Simulation summary

Task: estimate the HSE result for CuTaSi in P6_3/mmc, no. 194 (remark: without LO-TO splitting).
Answer: ω_max(Γ) 450 cm-1

Q: What does r²SCAN give for AuOF in C2/m, no. 12 (remark: doubtful)?
A: The unit-cell edge length a is 4.959 Å.

Q: What does r²SCAN give for AlGa4BAs6 in P3m1, no. 156 (remark: doubtful: the gap is so narrow that the bands may be inverted)?
A: The electron effective mass m* is 0.09 m₀.

Q: What does PET-OMat-S (machine-learned potential) give for Co3RhP in Pm-3m, no. 221?
A: The formation energy per atom is 0.41 eV per atom.

Q: What does HSE give for BaHSeI in P6_3mc, no. 186?
A: The calculated Eg (direct) is 4.500 eV and the hole effective mass (harmonic mean over directions) is 1.760 m₀.

Task: estimate the DFT-LDA result for Sn3CdPb2S6 in C2/m, no. 12.
Answer: calculated E_gap 0.25 eV

Q: What does BEEF-vdW give for Fe3Co2Al3 in R3m (at 3 GPa)?
A: The electronic density of states near the Fermi level (within about 0.2 eV) is 0.647 states/eV per atom, the spin polarisation in the vicinity of the Fermi level is 24.36 % and the largest single-site spin moment (m_max) is 2.430 μ_B.

Q: What does GGA-PBEsol give for ZrIr3B in Pm-3m (on the lattice of SmIr3B)?
A: The avg. NN distance rNN is 2.279 Å and the average distance from the Zr site to its 12 nearest neighbors is 2.976 Å.

Q: What does HSE give for PdAuIn2 in P-3m1 (remark: doubtful: it includes the strain energy of another functional's geometry)?
A: The formation energy per atom is -0.44 eV per atom.

Task: estimate the r²SCAN result for Ti2SiMoC4 in P3m1.
Answer: atomic volume 12.3 Å³ per atom

Task: estimate the DFT-LDA result for BaSrS2O8 in P-3m1 (remark: doubtful).
Answer: hole effective mass (harmonic mean over directions) 2.250 m₀

Q: What does SG4 give for Mo10Si6C in P-31m, no. 162?
A: The electronic density of states near the Fermi level (within about 0.4 eV) is 0.791 states/eV per atom.

When ZrS2 (P-3m1) is measured, the bulk modulus is 32.7 GPa (powder, synchrotron XRD without pressure medium).
Task: estimate the r2SCAN+rVV10 result for zirconium(IV) sulfide in P6_3mc, no. 186.
Answer: bulk modulus 37 GPa

Task: estimate the r²SCAN result for rosiaite-type NiSb2O6 in P-31m (at 6 GPa).
Answer: magnetic moment 0.22 Bohr magnetons per atom

Task: estimate the PET-MAD-S 1.6 (machine-learned potential) result for ordered Zn0.5Cd0.5P4 in P-1, no. 2.
Answer: lowest ω_opt(Γ) (< 0 if imaginary) -41.09 cm-1

Q: What does rSCAN give for Cd3Sn2SeTe4 in I4mm, no. 107?
A: The electronic density of states near the Fermi level (within about 0.2 eV) is 0.172 states/eV per atom.